Calculated properties

When TiV₃O₈ (space group C2/m) (+0.75% shear, axes [100] and [010]) is calculated with DFT (PBEsol), the density of electronic states g(E) within roughly 0.4 eV on either side of the Fermi level is 0.504 states/eV per atom, the spin polarisation near the Fermi level is 78.84 %, the maximum local spin moment is 0.769 μ_B, the strain-induced change in total energy is 0.232 meV/atom and the shear stress τ is 0.938 GPa.
We ran GFN1-xTB (tight binding) on a two-dimensional crystal of Zr₃S₄Se₂ and found that its calculated direct gap Eg,dir is 0.837 eV.
When Sn₂PtS₅Se (space group P3m1) (uniaxially strained by -0.5% along [0001]) is calculated with DFT-LDA (remark: doubtful: it includes the strain energy of another functional's geometry), the strain-induced change in total energy is -0.584 meV/atom.
When Hf₂Zr₃O₁₀ (space group I4/mmm) (-1.5% biaxial strain parallel to (001)) is calculated with MACE-MPA-0 (machine-learned potential), the strain-induced change in total energy is 9.647 meV/atom and the direction-averaged in-plane stress σip (positive for tension) is -9.417 GPa.
We ran PBE+D3 on CsPbBr₂I (space group Amm2) and found that its calculated Eg is 1.3 eV.
We ran DFT (PBEsol) on W₂Al₂BC (space group Amm2) and found that its cell volume per atom is 11 Å³/atom.
We ran DFT (PBE) on alpha-LiAlO2 (space group R-3m) and found that its lowest optical phonon frequency at Γ (imaginary shown as negative) is 235.8 cm-1.
Experiment gives SrF2 (Fm-3m) a static permittivity of 6.6. When fluorite-type strontium difluoride is calculated with DFT-LDA, the static εr is 7.
When TiMoSi₂ (space group Pmm2) (+0.75% biaxial strain parallel to (001)) is calculated with r2SCAN meta-GGA, the density of electronic states g(E) within roughly 0.2 eV on either side of the Fermi level is 0.415 states/eV per atom, the average band velocity magnitude at EF is 5.770 10⁵ m/s, the strain-induced change in total energy is 1.516 meV/atom and the direction-averaged in-plane stress σip (positive for tension) is 2.387 GPa.
When Pt₂Sn₃ (space group P6₃/mmc) is calculated with SevenNet-0 (machine-learned potential), the E_form is -0.5 eV/atom.
We ran PBE+U on CaNi₂B₂O₇ (space group R3̄c) and found that its cell volume per atom is 14 Å³/atom.
Experimentally, Tl (P63/mmc) has a bulk modulus of 36.6 GPa (isothermal). We ran PET-OMat-S (machine-learned potential) on Tl (space group P63/mmc) and found that its bulk modulus B is 28 GPa.
We ran DFT (PBEsol) on mercury difluoride (space group P4₂/mnm) and found that its ρ is 7.740 g cm⁻³.
We ran GLLB-SC on Ca₂OF₂ (space group Cmmm) (P = 4.5 GPa) (remark: doubtful) and found that its direction-averaged hole mass mh (harmonic mean) is 2.753 m_e.
We ran PET-OMat-S (machine-learned potential) on ZrMo3Si2Ge2 (space group Pmm2) (at 12 GPa) (remark: doubtful: it relaxed to a cell whose proportions differ from the given one's by over 8%) and found that its cell volume per atom is 15 Å³/atom.
Measurements on unstrained LaAlO3 (Pm-3m) find a volume of 11.08 Å³/atom (diffraction). We ran DFT (PBEsol) on cubic LaAlO3 (space group Pm-3m) (-1.5% biaxial strain in the (001) plane) and found that its cell volume per atom is 11 Å³/atom.
When unstrained BaTiO3 (Pm-3m) is measured, the band gap is 3.41 eV (thermal gap from high-temperature equilibrium conductivity (above 600 C), conductivity minimum vs PO2). When cubic barium metatitanate (+2.25% shear, axes [110] and [001]) is calculated with DFT (PBE), the calculated Eg is 1.8 eV.
When GeSnO₂ (space group P4mm) is calculated with vdW-DF2, the direction-averaged hole mass mh (harmonic mean) is 1.788 m_e.
When MgCd₃Zn₂S₆ (space group P3m1) (-2% biaxial strain parallel to (0001)) is calculated with DFT (PBE), the cell volume per atom is 23 Å³/atom.
We ran r2SCAN meta-GGA on In₂GaP₂As (space group P3m1) and found that its E_form is -0.4 eV/atom.
We ran WC on MnCo (space group Pm3̄m) and found that its density of electronic states g(E) within roughly 0.2 eV on either side of the Fermi level is 0.894 states/eV per atom, its average band velocity magnitude at EF is 3.166 10⁵ m/s, its spin polarisation near the Fermi level is 80.91 % and its maximum local spin moment is 2.685 μ_B.
When WMo₃S₆Se₂ (space group Cm) (P = 1.5 GPa) is calculated with PBE+D3(BJ), the direction-averaged hole mass mh (harmonic mean) is 0.703 m_e.
We ran r2SCAN meta-GGA on SnSi₄Ge₅ (space group Cm) (uniaxially strained by -3% along [001]) and found that its longest Si bond length in the first coordination shell is 2.420 Å and its average Poisson strain is 0.511 %.
We ran DFT (PBEsol) on Ta₂WMo₂ (space group Fmmm) (uniaxially strained by +0.8% along [001]) and found that its calculated Eg is 0.0 eV.